DD-r2SCANH with spin-orbit coupling run on dipotassium triselenide in Cmc2₁ finished: excess of the least direct gap over the band gap by DD-r2SCANH = 0.10 eV
HSE06 hybrid DFT run on lead zinc tungstate in R3m finished: calculated band gap = 3.74 eV
r2SCAN meta-GGA run on Ni₂Sc₂Se₃ in Imm2 finished: volume = 19.8 Å³/atom
r2SCAN+rVV10 run on NaAs₃O₄Cl₂ in P1 finished: net moment = 0.00 μB/atom
r2SCAN meta-GGA run on SrPrCrO₄ in I4mm finished: volume = 13.1 Å³/atom
r2SCAN+rVV10 run on LiY₃SiSe₆S in P2₁ finished: volume = 22.4 Å³/atom
r2SCAN meta-GGA run on ThRe₂SiC in Cmcm finished: width of the hyperbolic range of photon energy = 0.00 eV, chroma C* = 5, lightness L* = 76, redness a* = 4, yellowness b* = 4, least plasma energy over polarisations = 2.82 eV
r2SCAN meta-GGA run on Ba₂GaTaO₆ in Fm-3m (remark: without LO-TO splitting) finished: top optical phonon = 789 cm-1
r2SCAN meta-GGA run on B2 LiPd finished: volume = 13.0 Å³/atom; vs measured: volume = 13.31 Å³/atom (diffraction)
r2SCAN+U run on BaCo2O4 in P21/m finished: density = 6.14 g/cm³
r2SCAN meta-GGA run on CsCu₂S₂ in I4/mmm finished: volume = 21.6 Å³/atom
r2SCAN meta-GGA run on YCoGa5 in P4/mmm finished: share of sunlight that a flat surface absorbs = 41 %, plasmonic quality −ε1/ε2 at 250 nm = 0.55, reflectance at 250 nm = 54 %, transmittance of daylight through a film 10 nm thick = 15 %, contrast of the reflectance between polarisations at 250 nm = 3 points, ratio of the second-greatest to the greatest of the three principal plasma energies = 1
r2SCAN meta-GGA run on RuSb in P2₁3 finished: net moment = 0.00 μB/atom
a calculation of effective masses (r2SCAN on HSE06's structure, without spin-orbit coupling) run on GaAlO₃ in R3m finished: hole mass in the lightest direction = 0.48 mₑ, hole mass in the heaviest direction = 3.47 mₑ, holes' distance to the next band at their edge = 0.98 eV, electrons' least distance to the next band, among the states near their edge = 3.74 eV, holes' least distance to the next band, among the states near their edge = 0.69 eV
r2SCAN meta-GGA run on RhSbTe in Pca21 finished: density = 8.72 g/cm³, energy above competing phases = -64 meV/atom, cohesive energy = 3.98 eV/atom; vs measured: RhSbTe (pyrite type): density = 8.96 g/cm³ (298 K, X-ray density)
r2SCAN meta-GGA run on La₆IrCu in Amm2 finished: energy of formation = -0.27 eV/atom
r2SCAN meta-GGA run on CaCdH in P4/nmm finished: energy of formation = -0.47 eV/atom
r2SCAN meta-GGA run on KBe(CO₃)F in P3 finished: density = 2.46 g/cm³, energy above competing phases = -5 meV/atom, cohesive energy = 5.46 eV/atom
r2SCAN+rVV10, for the best-conducting or the mean polarisation run on GaTh₂N₂ in P4/nmm finished: energy of the lowest plasmon for the best-conducting or the mean polarisation = 15.67 eV
r2SCAN+rVV10 run on 3R-Nb₂CS₂ finished: share of sunlight that a flat surface absorbs = 54 %, plasmonic quality −ε1/ε2 at 633 nm = 0.00, reflectance at 633 nm = 31 %
r2SCAN meta-GGA run on RbLi₂AcF₆ in P4/mmm (remark: without LO-TO splitting) finished: top optical phonon = 509 cm-1
r2SCAN meta-GGA run on lithium scandium oxide in I4₁/amd finished: electronic permittivity = 3.94, lowest optical vibration at Γ = 149 cm⁻¹, highest vibration at Γ, with the longitudinal shift = 767 cm⁻¹, mean frequency of the polar vibrations = 203 cm⁻¹
r2SCAN+rVV10 run on Mg2BC in P63/mmc finished: calculated band gap = 0.00 eV
GGA-PBEsol run on La2ScRu in Pnma finished: net moment = 0.00 μB/atom